{"compound": "ordered TiSi0.5Ge0.5", "system": "thin (100)-oriented layer, thickness ≈ 7 Å, indices referred to the ordered cell, Nb substituted for the outermost Ti", "method": "LDA", "work function [eV]": 4.40}
{"compound": "rhombohedral graphite (C)", "space_group": "R-3m", "system": "sheet, 1 layer", "method": "rSCAN", "work function [eV]": 4.37, "measured": "C (P63/mmc): work function 4.8 eV (film, 7 layers, Kelvin probe force microscopy in ultra-high vacuum)"}
{"compound": "B20 AlPt (001)", "system": "7.4 Å thick", "method": "PBEsol", "work function [eV]": 4.59}
{"compound": "ordered In0.5Ga0.5Sb (010)", "space_group": "Cm", "system": "14.1 Å thick", "method": "AM05", "work function [eV]": 4.11}
{"compound": "Ni4GeSi", "space_group": "Pmn21", "system": "(100) surface, 3.7 Å film", "method": "r2SCAN+SOC", "work function [eV]": 4.77}
{"compound": "tantalum digermanide (0001)", "space_group": "P6222", "system": "6.7 Å thick", "method": "PBE", "work function [eV]": 4.17}
{"compound": "LaSi", "space_group": "Cmcm", "system": "(100) surface, 4.6 Å film", "method": "PBE", "work function [eV]": 2.90}
{"compound": "AuYGe (11-20)", "space_group": "P63mc", "system": "6.6 Å thick", "method": "PBEsol", "work function [eV]": 4.22}
{"compound": "titanium nitride (110)", "system": "7.4 Å thick", "method": "r²SCAN", "work function [eV]": 2.91, "measured": "TiN (Fm-3m): work function 3.74 eV (approximate value)"}
{"compound": "TiAl2", "system": "(010) film, about 12 Å thick, with Si for the outermost Al", "method": "PBE", "work function [eV]": 3.91}
{"compound": "W2NbSi6 (100)", "space_group": "C2/m", "system": "12.0 Å thick", "method": "PBE", "work function [eV]": 4.32}
{"compound": "AlAg (11-20)", "space_group": "R-3m", "system": "10.2 Å thick", "method": "WC", "work function [eV]": 4.12}
{"compound": "NiTiGe2 (100)", "space_group": "Pmn21", "system": "7.7 Å thick", "method": "PW91", "work function [eV]": 4.33}
{"compound": "CuSe2", "space_group": "Pnnm", "system": "(010) surface, 15.3 Å film", "method": "PBE", "work function [eV]": 4.99}
{"compound": "MoWN (11-20)", "space_group": "R3m", "system": "5.7 Å thick", "method": "PBEsol", "work function [eV]": 4.20}
{"compound": "LiFeAs", "space_group": "P4/nmm", "system": "(100) surface, 3.7 Å film", "method": "LDA", "remark": "doubtful", "work function [eV]": 4.42}